Simulation summary

DFT (LDA) predicts that BeO [P42/mnm] (+1% uniaxial strain along [110]) has a volume per atom of 7 A^3/atom. Measurements on unstrained BeO (P42/mnm) find a volume of 6.97 Å³/atom (diffraction).

DFT-HSE06 gives SrCoSi6 [P4/mmm] (in the unit cell of SrCoAl6) a calculated bandgap of 0.0 eV.